Simulation summary

jadarite (LiNaHSiB3O8) was studied in DFT-PBE, where its formation energy equals -2.34 eV/atom. RbSb (P212121) (on the r2SCAN+rVV10 structure) was studied in an optimally tuned hybrid with spin-orbit coupling, where its computed band gap equals 1.35 eV. As measured, RbSb (P212121) has a band gap of 0.88 eV. Within r2SCANh, ZnMn2As2 (P-3m1) is found to have a computed band gap of 1.21 eV. Within DFT-PBE, 2H graphite (C) (remark: it relaxed far from the starting structure) is found to have a lattice constant a of 2.467 Å and a lattice constant c of 8.751 Å. In the lab, C (P63/mmc) shows a = 2.461, c = 6.709 Å (graphite, hP4, 298 K). Within vdW-DF2, strontianite (SrCO3) (Pnma) is found to have a lattice constant a of 6.165 Å, a lattice constant b of 5.210 Å and a lattice constant c of 8.543 Å. Experimentally, it has a = 6.023 Å (powder X-ray diffraction, on the paper's own axes). Within vdW-DF3-opt2, σ-AlTa2 (P4_2/mnm) is found to have a volume of 16.9 Å³/atom. SnZrNi2 (Fm-3m) was studied in optB86b-vdW, where its formation energy equals -0.54 eV/atom. antiferroelectric orthorhombic NbNaO3 (Pbcm) (with r2SCAN cell and atomic positions) was studied in B3LYP, where its computed band gap equals 4.23 eV. Measurements on it find a band gap of 3.4 eV (approximate typical value). chalcopyrite FeAgSe2 was studied in revPBE+D3, where its spin moment of Fe equals 2.99 μB. tremolite (Ca2Mg5Si8O24H2) was studied in HSE06+D3 (remark: of the electrons alone, at long wavelengths), where its refractive index equals 1.61 and its birefringence equals 0.0281. Measurements on Ca2Mg5Si8O24H2 (C2/m) find a refractive index of 1.62 (tremolite, at 589 nm, single value for birefringent crystal) and a size of the birefringence of 0.026 (tremolite, at 589 nm). AgZr2 (I4/mmm) was studied in revPBE, where its formation energy equals -0.11 eV/atom. Within revTPSS, CsYCdSe3 (Cmcm) is found to have a volume of 31.8 Å³/atom. Experimentally, it has a volume of 30.91 Å³/atom (153 K, diffraction). Within DFT (LDA), SnSr2Se5 (P2_12_12) is found to have a formation energy of -1.22 eV/atom. spinel Rh2CuS4 was studied in revTPSS, where its longitudinal speed of sound equals 5.22 km/s, its transverse speed of sound equals 2.23 km/s and its Debye temperature equals 292 K. Cu3Ba2O4Cl2 (I4/mmm) was studied in r2SCAN+D3, where its spin moment of Cu equals 0.63 μB. When Cu3Ba2O4Cl2 (I4/mmm) is measured, the ordered moment is 0.58 μB (for Cu, 5 K, neutron powder diffraction). V3LiO8 (P2_1/m) was studied in revPBE+D3 (remark: without LO-TO splitting), where its highest zone-center phonon equals 1036 cm-1. Within r2SCAN+D3, TiBa2Ge2O8 (Cmm2) (remark: of the electrons alone, at long wavelengths) is found to have a refractive index of 1.82 and a birefringence of 0.0342. Within DFT-PBE, Ca2Ge (Pnma) is found to have a formation energy of -0.62 eV/atom. Rh3Th7 (P6_3mc) was studied in DFT-HSE06, where its lattice constant a equals 9.988 Å and its lattice constant c equals 6.303 Å. As measured, it has a = 10.031, c = 6.287 Å (D102). Within rev-vdW-DF2, monoclinic Sn5Cu6 is found to have a volume of 18.1 Å³/atom. When it is measured, the volume is 17.78 Å³/atom (diffraction). Within SCAN, PdI2O6 (Pbca) is found to have a lattice constant a of 5.926 Å, a lattice constant b of 6.067 Å and a lattice constant c of 14.906 Å. When it is measured, a = 5.839, b = 6.037, c = 15.071 Å (293 K, diffraction, on the paper's own axes). Ag3Ba4Ge20 (Pm-3n) was studied in PBE+D3, where its formation energy equals -0.29 eV/atom. Within r2SCAN+D3, rhombohedral Bi2Te3 is found to have a formation energy of -0.27 eV/atom. Experiment gives it a formation enthalpy of -77.4 kJ/mol (298 K). cubic PbCsCl3 (Pm-3m) (lattice parameters and atomic positions from r2SCAN+rVV10) was studied in evGW0, where its computed band gap equals 3.98 eV.